Simulation summary

* Ge4Ta3Te4Zr in I4mm, #107: SOGGA11 electronic density of states near the Fermi level (within about 0.4 eV) 0.429 states/eV per atom
* AlGa2Pt2Zn2 in R-3m, #166, at the lattice parameters of MgPt2Zn2Ga2: HSE electronic density of states near the Fermi level (within about 0.2 eV) 0.266 states/eV per atom
* Ca2LaNbO6 in R3, -2% biaxial strain in the (0001) plane: r2SCAN+rVV10 cell volume per atom 14 A^3/atom
* Ba2Ag2Cd2S5 in C2/m: GGA-PBEsol orientationally averaged effective hole mass (harmonic average) 0.435 mₑ, arithmetic mean of the Voigt and Reuss shear moduli 16.78 GPa, modulus of elasticity (Hill average) 44.87 GPa, ω_max(Γ) of the simulation cell 300.6 1/cm, Poisson's ratio (Voigt–Reuss–Hill average) 0.337, polycrystalline longitudinal sound velocity 3.477 km/s
* GeIn2S2Te2 in R3m, #160: rVV10 ρ 5.487 g/cm^3, average nearest-neighbour interatomic distance 2.798 Å, unit-cell edge length a 4.061 Å, mean distance between the germanium site and the 6 closest atoms 2.989 Å
* Ca2FeO6Zr in Fm-3m, #225: PET-OMat-S (machine-learned potential) wavenumber of the lowest-lying optical phonon at the Brillouin zone centre (negative if imaginary) -212.8 1/cm
* RhCu5 in P4/mmm, on the lattice of AuCu5: HSE electronic density of states near the Fermi level (within about 0.2 eV) 0.460 states/eV per atom
* SiSn in Imm2, -3% uniaxial strain along [001]: GGA-PBEsol total energy per atom referenced to zero strain 5.450 meV/atom, uniaxial stress (tension positive) -1.944 GPa
* CdPbS2Sn4Te4 in Cm, #8: GGA-PBEsol (remark: doubtful: the gap is so narrow that the bands may be inverted) orientationally averaged effective hole mass (harmonic average) 0.139 mₑ
* HgMg3STe3 in P3m1, #156: MS-B86bl electron effective mass 0.11 mₑ
* zabuyelite (Li2CO3) in C2/c: rev-vdW-DF2 calculated minimum direct energy gap 5.248 eV [experiment: optical gap = 7.5 eV (roughly, between 7.1 and 7.6 eV by the onset's assumed shape, at 295 K, by reflection electron energy loss spectroscopy)]
* CsBiTe2 in R-3m: r²SCAN calculated E_g 1.3 eV